Computed values

Compound  Symmetry  System  Method  Remark  Result  measured
InAlGa₂As₂Bi₂  Pm, #6  -  DFT (LDA)  doubtful  G$_{VRH}$ 27.94 GPa; polycrystalline Young's modulus (Hill) 71.60 GPa; polycrystalline Poisson's ratio ν (Hill average) 0.282; longitudinal acoustic velocity (polycrystalline average) 3.790 km/s; polycrystalline transverse sound velocity 2.089 km/s; θ$_{D}$^el 229.6 K  -
HfSSe  -  2D sheet, both in-plane lattice constants changed by +2%  DFT-r2SCAN  doubtful  electron affinity 4.9 eV  -
VCo2NiSi2  Pmc21  +2.4% biaxial strain in the (001) plane  revPBE  -  D(E) averaged from about 0.4 eV below to about 0.4 eV above E$_{F}$ 0.925 states/eV per atom; spin polarization ratio near the Fermi energy 16.75 %; maximum atom-resolved spin moment 0.981 μB  -
MoReS4  P-6m2  -  rev-vdW-DF2  -  D(E) averaged from about 0.2 eV below to about 0.2 eV above E$_{F}$ 0.628 states/eV per atom  -
IrCo$_{3}$Si$_{4}$  R3  -  HSE03  -  theoretical band-gap energy 0.0 eV  -
GaAlN2  P3m1  -0.5% biaxial strain in the (0001) plane  GW (G0W0@PBEsol)  -  theoretical minimum direct band gap 4.328 eV  -
FeSi-type cobalt monosilicide  -  -  WC  doubtful: it includes the strain energy of another functional's geometry  ΔH$_{f}$ -0.7 eV per atom  formation enthalpy = -0.52 eV/atom (298 K)
CdGeCl$_{6}$  -  2D sheet, in the CdSiCl$_{6}$ lattice  DFT-PBE  without LO-TO splitting  highest Γ-point phonon frequency 325 cm⁻¹  -
SrMgOS  R3m  P = 4 GPa  DFT (LDA)  -  theoretical minimum direct band gap 2.169 eV  -
ordered Sn$_{0.5}$Ge$_{2.5}$Pb$_{2}$  I-4  -  DFT-r2SCAN  -  mean atomic volume 31 Å3/atom  -
zinc-blende beryllium monosulfide  F-43m  uniaxial strain ∥ [001]: -1%  PBEsol+D3(BJ)-ATM  -  hole conductivity effective mass (directional harmonic mean) 0.442 m_0; energy relative to the unstrained structure 0.534 meV/atom; applied uniaxial stress (σ > 0 for tension) -1.227 GPa  -
Sr$_{2}$CrSnO$_{6}$  Fm-3m  -  r²SCAN+rVV10  -  D(E) averaged from about 0.2 eV below to about 0.2 eV above E$_{F}$ 0.426 states/eV per atom; spin polarization ratio near the Fermi energy 100 %; maximum atom-resolved spin moment 2.085 μB  -
BP  R-3m  -  PET-OMat-S+D3(BJ) (machine-learned potential)  -  G$_{VRH}$ 155.6 GPa; polycrystalline Young's modulus (Hill) 353.6 GPa; stiffness matrix element C11 389.7 GPa; stiffness matrix element C12 66.60 GPa; stiffness matrix element C13 36.85 GPa; stiffness matrix element C33 400.7 GPa  BP (F-43m): shear modulus = 136 GPa, Young's modulus = 324 GPa
ScFe$_{5}$Sn$_{2}$C$_{2}$  I4/mmm  -  DFT-r2SCAN  not the ground state  D(E) averaged from about 0.2 eV below to about 0.2 eV above E$_{F}$ 0.650 states/eV per atom; spin polarization ratio near the Fermi energy -45.31 %; maximum atom-resolved spin moment 2.504 μB  -
ScInN2  P4/mmm  +1% uniaxial strain along [110]  DFT-r2SCAN  without LO-TO splitting  highest Γ-point phonon frequency 530 cm⁻¹  -
α-cristobalite silicon(IV) oxide  P4$_{1}$2$_{1}$2  -  rigid-ion Morse (force field)  -  mean atomic volume 13 Å3/atom  volume = 14.27 Å³/atom (diffraction)
Ga2TeS  Ima2  +0.75% biaxial strain in the (001) plane  DFT-PBE  -  theoretical band-gap energy 0.2 eV  -
BaSrHfTiO6  I-4  -  SevenNet-l3i5 (machine-learned potential)  -  ΔH$_{f}$ -3.2 eV per atom  -
CoS (cobaltous sulfide)  P6$_{3}$/mmc  P = 2 GPa  DFT-PBEsol  -  mean atomic volume 12 Å3/atom  CoS (P63/mmc) at ambient pressure: volume = 12.66 Å³/atom (diffraction)
ordered Hf$_{0.25}$Zr$_{0.75}$O$_{2}$  Pmmm  P = 6 GPa  DFT-r2SCAN  -  electron effective mass m* 0.87 m_0  -
GeSb2S4  I-4m2  -  HSEsol  -  theoretical band-gap energy 0.0 eV  -
InTaO$_{4}$ (indium orthotantalate)  P-4m2  -  MACE-MPA-0 (machine-learned potential)  -  mean atomic volume 12 Å3/atom  InTaO4 (P2/c): volume = 11.98 Å³/atom (diffraction)
fluorite-type CoSi2  Fm-3m  -3% biaxial strain in the (001) plane  GFN1-xTB (tight binding)  -  mean atomic volume 14 Å3/atom  unstrained CoSi2 (Fm-3m): volume = 12.87 Å³/atom (diffraction)
ordered Mg$_{0.75}$Hg$_{0.25}$O  Cmmm  -  DFT-PBE  -  mean atomic volume 11 Å3/atom  -
LaIr$_{3}$GeSi  P6/mmm  -  LAK  -  theoretical band-gap energy 0.0 eV  -
GeBi$_{2}$Te$_{4}$  -  2D sheet, uniaxially strained by +2% along a shortest lattice vector  PW91  -  hole conductivity effective mass (directional harmonic mean) 0.697 m_0  -
ZrWSi  P3m1  -  DFT (LDA)  -  D(E) averaged from about 0.2 eV below to about 0.2 eV above E$_{F}$ 0.561 states/eV per atom; avg. Fermi velocity v$_{F}$ 3.910 10⁵ m/s  -
Au7Ag3Sn2Bi3  P3m1  at 1.5 GPa  LDA (VWN)  -  theoretical band-gap energy 0.0 eV  -
Sn$_{2}$SiGe$_{3}$  P3m1  -  DFT-PBEsol  -  D(E) averaged from about 0.2 eV below to about 0.2 eV above E$_{F}$ 0.055 states/eV per atom  -
AuBe5-type ZrNi$_{5}$  -  (111) plane strained biaxially by -2.4%  WC  -  D(E) averaged from about 0.2 eV below to about 0.2 eV above E$_{F}$ 1.167 states/eV per atom; spin polarization ratio near the Fermi energy -12.42 %; maximum atom-resolved spin moment 0.140 μB  -
ScBi$_{2}$FeO$_{6}$  R3  -  DFT-PBE  -  mean atomic volume 14 Å3/atom  -
VNI  -  2D sheet, in the TaNI lattice  DFT-PBEsol  -  work function φ 6.1 eV  -